DFT results

## monoclinic WMoTe4 [P2_1/m]
r²SCAN results
electronic DOS in a window of about ±0.4 eV centered on the Fermi energy: 0.260 states/eV per atom

## orthorhombic ditantalum pentoxide (Ta2O5) [Cmmm], (010) surface plane, film 6.6 angstroms in thickness
GGA-PBEsol results
ionization energy: 5.68 eV

## K4ZnP2 [R-3m], (11-20) surface, 8.5 Å film
LAK results
conduction band minimum below the vacuum level: 2.39 eV

## cubic Cs2PbGeCl6 [Fm-3m]
GGA-PBEsol results
K_0: 28 GPa

## hexagonal PdAg3 (11-20) [P-6m2], film 8.5 angstroms in thickness
PET-MAD-S 1.6 (machine-learned potential) results
E_surf: 1.24 J/m^2

## α-cristobalite SiO2 [P41212], neutral Si vacancy, 24-atom cell
HSE06@PBE results
computed maximum bandgap in the neighbourhood of the Fermi energy: 3.738 eV
computed occupied-unoccupied gap: 2.144 eV
net magnetic moment of the simulation cell (spin only): 4 μB
highest spin magnetic moment among all atomic sites: 0.565 μB
experimental value: undoped SiO2 (amorphous, fused silica): band gap 9.0 eV (298 K)

## rhombohedral moly disulfide, two-dimensional crystal, 1-layer-thick film
DFT-LDA results
conduction band minimum below the vacuum level: 4.39 eV
experimental value: MoS2 (P63/mmc): electron affinity 4 eV

## scheelite-type lutetium vanadate (001), film 5.5 angstroms in thickness
r²SCAN results
computed direct gap E_g,dir: 3.355 eV
experimental value: bulk LuVO4 (I41/amd): band gap 3.79 eV (normal-incidence reflectance maximum)

## monoclinic Pb2Si3Ge5 [Cm]
PET-OMat-S (machine-learned potential) results
Debye temperature derived from elastic moduli: 260.9 K

## rock-salt zinc monoxide [Fm-3m], neutral missing zinc atom (V_Zn), supercell size: 32 atoms
r²SCAN results
mean radial shift ⟨Δr⟩ of the defect's first neighbours (negative if inward): 0.150 Å
maximum host-atom displacement: 0.150 Å

## tetragonal Pb3SnS4 [P4/mmm], indium replacing tin (In_Sn), 1 out of 4
GGA-PBE results
remark: doubtful: it includes the strain energy of another functional's geometry
ΔE_sub: 0.22 eV

## trigonal elemental selenium, antimony substitutional (Sb_Se), 1 out of 27
PBE+D3(BJ) results
remark: doubtful
net magnetic moment of the simulation cell (spin only): 0.153 μB
highest spin magnetic moment among all atomic sites: 0.023 μB